First-principles data

According to PBEsol, the (001) surface plane of orthorhombic ZrP2O7 in Pnnm (10.9 Å film) has a surface energy of 1.09 J/m².
At the r2SCAN level, the (110) surface plane of tetragonal NbNiAl2 in P4/mmm (8.0 Å film) shows a mean distance to the closest neighbouring atom of 2.510 Å, a slab thickness d between the centres of the outermost atoms of 6.177 Å and a shortest interatomic distance of 2.382 Å.
According to WC, a nanosheet of GeAs2 has an IP of 5.24 eV.
According to PBEsol, rhombohedral WTeO6 in R-3 has a photon energy at which the absorption coefficient reaches 10 μm⁻¹ of 2.614 eV, a reflectance R at λ = 589 nm of 24.29 %, an index of refraction n for 589 nm light of 2.944, an extinction coefficient at 589 nm of 0.004, an index of refraction n for 193 nm light of 1.136 and an extinction coefficient at 193 nm of 0.932.
According to GAM, a neutral V_O center (next to 3 Pt) in a sheet of SnPt2O6 (27-atom cell) (remark: doubtful) has an IP of 7.03 eV.
At the SevenNet-0 (machine-learned potential) level, a neutral N interstitial in VW3CN3 in P3m1 (32-atom cell, from the pure elements) shows a defect formation enthalpy ΔHf of 3.34 eV.
According to HSE03, the (100) surface plane of tetragonal Th2Pd2In in P4/mbm (7.8 Å film) has a density of states N(E) averaged over approximately EF ± 0.2 eV of 0.626 states/eV per atom.
At the r2SCAN+SOC level, hexagonal LuAuSi in P-6m2 shows a density of states N(E) averaged over approximately EF ± 0.2 eV of 0.198 states/eV per atom.
At the r2SCAN level, beta-cristobalite-type GeO2 in I-42d (remark: doubtful: two programs disagree under PBEsol) shows a V/N of 16.0 Å³ per atom. As measured, GeO2 (P42/mnm) has a volume of 9.21 Å³/atom (diffraction).
According to r2SCAN, TiSn3S8 in P2/m has a me* of 0.69 m₀.
At the PBEsol+DMFT level, the (010) surface plane of orthorhombic Ti2WCo3Ge3 in Amm2 (10.5 Å film) shows a calculated electronic band gap of 0.00 eV.
At the HISS level, a neutral Mo_Nb center in tetragonal NbW5Mo2 in I4/mmm (32-atom cell) shows a density of states N(E) averaged over approximately EF ± 0.4 eV of 0.298 states/eV per atom.
According to r2SCAN, the (11-20) surface plane of rhombohedral Hf2GaN in R3m (9.5 Å film) has a surface energy of 2.00 J/m².
According to PBEsol, a neutral He_i center in trigonal YbCd2Sb2 in P-3m1 (30-atom cell, from the pure elements) has a defect formation enthalpy ΔHf of 0.41 eV.
According to vdW-DF-cx, a neutral Se_W center (site 2 of 3) in monoclinic TaW3S5Se3 in Cm (24-atom cell, from the pure elements) (remark: doubtful: it includes the strain energy of another functional's geometry) has a defect formation enthalpy ΔHf of 4.69 eV.
According to PET-OMAD-S (machine-learned potential), monoclinic SrYAuSe3 in P2_1/m has a polycrystalline shear modulus in the Voigt-Reuss-Hill approximation of 23.49 GPa, a VRH Young's modulus of 60.24 GPa, a Poisson's ratio (Voigt–Reuss–Hill average) of 0.282, a longitudinal acoustic velocity (polycrystalline average) of 3.392 km s⁻¹, a polycrystalline shear wave velocity of 1.869 km s⁻¹ and an elastic-constant Debye temperature TD of 211.8 K.
According to BEEF-vdW, orthorhombic SrZnGa in Imm2 has a density of states N(E) averaged over approximately EF ± 0.2 eV of 0.452 states/eV per atom.
According to HISS, the (100) surface plane of tetragonal YRh2Zn2 in P4/mbm (10.8 Å film) (remark: doubtful: it includes the strain energy of another functional's geometry) has a surface energy of 1.87 J/m².
At the PBEsol level, In substituting for Au (site 2 of 3) in V2Au3 in P4/nmm (1 in 24) (remark: not the ground state; doubtful: the cells may be in different spin or electronic states, so their differences needn't come from the stated change) shows a ΔE_sub of 0.32 eV.
At the WC level, tetragonal Hf3MnIr2 in P4/mmm shows a density of states N(E) averaged over approximately EF ± 0.4 eV of 0.541 states/eV per atom.
At the HSE06 level, monoclinic Cd3HgBeSTe4 in Pm shows a mh* (harmonic average over directions) of 0.248 m₀ and a mixing enthalpy with respect to R3m Cd4BeSTe4 and R3m Hg4BeSTe4 of -4.289 meV/atom.
According to PBEsol, In substituting for Fe in Fe2Al3Si in Fd-3m (1 in 8) (remark: doubtful: the average over energy may be far from the value at the Fermi level itself, and can even change the other way) has a density of states N(E) averaged over approximately EF ± 0.4 eV of 0.539 states/eV per atom.
According to MS-B86bl, L12 NbRu3 has a density of states N(E) averaged over approximately EF ± 0.4 eV of 1.084 states/eV per atom.
According to r2SCAN, monoclinic Zr6Si2O15F in Cm (far pair) (remark: doubtful: the reference from which the result counts may be unsound) has a pair interaction energy E_int (negative values indicate attraction) of -0.946 eV.